Calculated properties

compound, symmetry, case, method, remark, result, measured
Ti₂P₂O₉, "P2₁/c, #14", -, hybrid DFT (HSE06), -, calculated smallest direct gap 4.800 eV, -
PtNi5Si6, Pmm2, -, DFT (r2SCAN), -, formation energy -0.42 eV/atom, -
Ti₄ZnRh, "P4/nmm, #129", -0.75% strain applied along the [110] axis, DFT (PBEsol), -, "density of states within about 0.4 eV of the Fermi level 0.730 states/eV per atom; energy relative to the unstrained cell 0.515 meV/atom; uniaxial stress, positive in tension -1.125 GPa", -
Ca₂VInAl₂S₈, "P4̄2m, #111", -, PET-OMat-S (machine-learned potential), without LO-TO splitting, highest zone-center phonon frequency 463 cm-1, -
PtCo₃Ni, "R3m, #160", -, DFT (PBEsol), -, density of states within about 0.2 eV of the Fermi level 1.130 states/eV per atom; spin polarisation near the Fermi level -71.56 %; shear modulus (Hill average) 116.2 GPa; Young's modulus (Hill average) 300.3 GPa; elastic constant C11 440.1 GPa; elastic constant C12 162.7 GPa, -
CaOF, "C2/m, #12", -, hybrid DFT (HSE06), -, mean electron effective mass 0.97 m_e, -
MoCu3Te4, P-43m, -, DFT (PBEsol), -, bulk modulus 37 GPa, -
H6FeO3F3, R3m, -, PET-OMat-S (machine-learned potential), not the ground state; doubtful: it relaxed to a cell whose proportions differ from the given one's by over 8%; without LO-TO splitting, highest zone-center phonon frequency 3215 cm-1, -
ScMnPt₂, "P4/mmm, #123", -, DFT-LDA, -, volume 14.9 Å³/atom, -
U₂AsN₂, "P3̄m1, #164", -, DFT (PBEsol), -, elastic constant C13 80.24 GPa; elastic constant C33 244.5 GPa; elastic constant C44 111.9 GPa; largest spin moment on one atom 1.038 μB; Poisson's ratio (Hill average) 0.251; longitudinal speed of sound in a polycrystal 4.756 km/s, "ordered moment = 1.6 μB (for U, 4 K, neutron diffraction)"
Sc₃GaAl₂N₆, "Cm, #8", -, DFT (r2SCAN), -, volume 12.2 Å³/atom, -
CsMoTeO6, P312, -, MACE-MPA-0 (machine-learned potential), -, shear modulus (Hill average) 18.27 GPa; Young's modulus (Hill average) 48.78 GPa; elastic constant C11 122.9 GPa; elastic constant C12 74.73 GPa; elastic constant C13 13.25 GPa; elastic constant C33 57.24 GPa, -
Sn₅S₂Se₂Te, "R3m, #160", -, DFT (PBEsol), -, volume 26.1 Å³/atom, -
Sn3Si5C8, P3m1, at 0.5 GPa, rev-vdW-DF2, -, volume 13.2 Å³/atom, -
cadmium sulfide, "P4₂/mnm, #136", -, DFT (PBEsol), -, volume 26.2 Å³/atom, CdS (F-43m): volume = 24.81 Å³/atom (diffraction)
KCu₄Bi₃, "P4/mmm, #123", -, DFT (r2SCAN), -, volume 22.9 Å³/atom, -
Rb₂ZnPo₂, "Ibam, #72", -, N12, -, mean electron effective mass 0.14 m_e, -
H3CdSBr3, P1, on the lattice of H3CdSI3, DFT-LDA, doubtful, hole mass (harmonic mean over directions) 1.809 m_e, -
CsMnF₆, "R3̄m, #166", -, DFT (r2SCAN), doubtful, lattice constant a 7.768 Å; lattice constant c 7.798 Å, -
C₁₈H₁₀F₂N₂O₄, "P1̄, #2", -, vdW-DF3-opt1, -, volume 9.7 Å³/atom, "volume = 10.92 Å³/atom (293 K, diffraction)"
In₂Si₅, "R3̄m, #166", -, DFT (r2SCAN), -, formation energy 0.51 eV/atom, -
Nb5WCr4, P4/mmm, -, PET-OMat-S (machine-learned potential), without LO-TO splitting, highest zone-center phonon frequency 270 cm-1, -
Ti₅VSn₂O₂, "Amm2, #38", 3 GPa, DFT (r2SCAN), -, volume 14.4 Å³/atom, -
Ti₅TaFe₆, "Immm, #71", -, v2-sregTM, -, density of states within about 0.4 eV of the Fermi level 0.639 states/eV per atom; spin polarisation near the Fermi level 22.86 %; largest spin moment on one atom 0.141 μB, -